Within r²SCAN, TlAgCs<sub>2</sub>Cl<sub>2</sub>F<sub>4</sub> (space group I4/mmm, #139) is found to have a formation enthalpy of -2.0 eV per atom.

Within HSE06, intermetallic MgPdCuGa (space group F-43m, #216) (remark: doubtful: it includes the strain energy of another functional's geometry) is found to have a formation enthalpy of -0.5 eV per atom.

Within optB86b-vdW, Al<sub>3</sub>In<sub>3</sub>As<sub>2</sub>Sb<sub>4</sub> (space group P3m1, #156) is found to have a formation enthalpy of -0.1 eV per atom.

Within rSCAN, CdInAsS (space group R3m) (remark: doubtful: it includes the strain energy of another functional's geometry) is found to have a formation enthalpy of -0.6 eV per atom.

strontium tantalum fluoride (SrTaF<sub>7</sub>) (space group P2<sub>1</sub>/m, #11) was studied in LDA (remark: doubtful: it includes the strain energy of another functional's geometry), where its formation enthalpy equals -3.8 eV per atom.

Within PBEsol, ordered BeZn<sub>2</sub>Se<sub>2</sub>S<sub>0.5</sub>Te<sub>0.5</sub> (space group P1, #1) is found to have a formation enthalpy of -0.6 eV per atom.

CsCP (space group R3m, #160) was studied in PBEsol+D3(BJ), where its formation enthalpy equals 0.7 eV per atom.

Within GAM, ordered In<sub>0.25</sub>Ga<sub>0.25</sub>Al<sub>0.5</sub>N (space group Pmm2, #25) is found to have a formation enthalpy of -0.2 eV per atom.

tantalum niobium tungsten carbide (TaNb<sub>3</sub>W<sub>2</sub>C<sub>3</sub>) (space group P3m1, #156) was studied in HSE06 (remark: doubtful: it includes the strain energy of another functional's geometry), where its formation enthalpy equals -0.5 eV per atom.

Within PET-OMat-S (machine-learned potential), beryllium cadmium mercury telluride (BeCdHg<sub>3</sub>Te<sub>5</sub>) (space group P1, #1) is found to have a formation enthalpy of -0.2 eV per atom.

Within PET-MAD-S 1.6 (machine-learned potential), ZnAu<sub>2</sub>GeTe<sub>4</sub> (space group I-42m, #121) is found to have a formation enthalpy of -0.1 eV per atom.

Within PET-MAD-S 1.6 (machine-learned potential), NbSiP (space group P4/nmm, #129) is found to have a formation enthalpy of -0.7 eV per atom.

Within HSE06, indium gallium telluride (In<sub>2</sub>GaTe<sub>3</sub>) (space group P-3m1, #164) (remark: doubtful: it includes the strain energy of another functional's geometry) is found to have a formation enthalpy of -0.3 eV per atom.

MgBe<sub>3</sub>S<sub>2</sub>Se<sub>2</sub> (space group R3m, #160) was studied in PBEsol, where its formation enthalpy equals -0.9 eV per atom.

Al<sub>3</sub>BP<sub>4</sub> (space group P-4m2, #115) was studied in PET-OMAD-S (machine-learned potential), where its formation enthalpy equals -0.4 eV per atom.

Within LDA, barium copper zinc arsenide (BaCuZnAs<sub>2</sub>) (space group I-4m2, #119) (remark: doubtful: it includes the strain energy of another functional's geometry) is found to have a formation enthalpy of -0.6 eV per atom.

Within RPA@r²SCAN, ordered ZnSe<sub>0.5</sub>Te<sub>0.5</sub> (space group P4/mmm, #123) is found to have a formation enthalpy of -0.4 eV per atom.

Mg2HgZn5S8 (space group P3m1) was studied in r²SCAN, where its formation enthalpy equals -1.0 eV per atom.

Within r²SCAN+SOC, Zn<sub>3</sub>Pb<sub>2</sub>S<sub>3</sub>Te<sub>2</sub> (space group R3m, #160) (remark: doubtful: it includes the strain energy of another functional's geometry) is found to have a formation enthalpy of -0.5 eV per atom.

BaYZn2Ge2 (space group P-3m1) was studied in AM05, where its formation enthalpy equals -0.6 eV per atom.

titanium tungsten carbide (TiWC) (space group Pmn2<sub>1</sub>, #31) was studied in BEEF-vdW, where its formation enthalpy equals -0.5 eV per atom.

Within HSE06, intermetallic ZrNi<sub>2</sub>Zn<sub>3</sub> (space group P6/mmm, #191) (remark: doubtful: it includes the strain energy of another functional's geometry) is found to have a formation enthalpy of -0.3 eV per atom.

intermetallic TiWRhAl<sub>3</sub> (space group Amm2, #38) was studied in SevenNet-0 (machine-learned potential), where its formation enthalpy equals -0.6 eV per atom.

AlPSnS (space group P3m1, #156) was studied in r²SCAN+D3(BJ), where its formation enthalpy equals -0.5 eV per atom.

Within GAM, ordered CsK<sub>0.5</sub>Rb<sub>0.5</sub>Se<sub>0.75</sub>S<sub>0.25</sub> (space group Fmm2, #42) is found to have a formation enthalpy of -0.9 eV per atom.

D019 Al<sub>3</sub>Y (space group P6<sub>3</sub>/mmc, #194) was studied in PBEsol, where its formation enthalpy equals -0.5 eV per atom. As measured, it has a formation enthalpy of -185.6 kJ/mol (Calvet calorimetry).

Mo<sub>4</sub>C<sub>3</sub>Si (space group Pmm2, #25) was studied in optB88-vdW, where its formation enthalpy equals 0.0 eV per atom.

Within rVV10, ordered HfS<sub>1.5</sub>Te<sub>0.5</sub> (space group Pm, #6) is found to have a formation enthalpy of -1.4 eV per atom.

Within HSE06, molybdenum zirconium tin selenide (MoZrSnSe<sub>6</sub>) (space group R3, #146) (remark: doubtful: it includes the strain energy of another functional's geometry) is found to have a formation enthalpy of -0.7 eV per atom.

AgSnBi (space group F-43m) was studied in PET-OMat-S (machine-learned potential), where its formation enthalpy equals 0.1 eV per atom.

Within HSE06, cesium rubidium thallium chloride (CsRb<sub>2</sub>TlCl<sub>6</sub>) (space group R3, #146) is found to have a formation enthalpy of -1.6 eV per atom.

Within r²SCAN, ScHfRuNi (space group F-43m) is found to have a formation enthalpy of -0.6 eV per atom.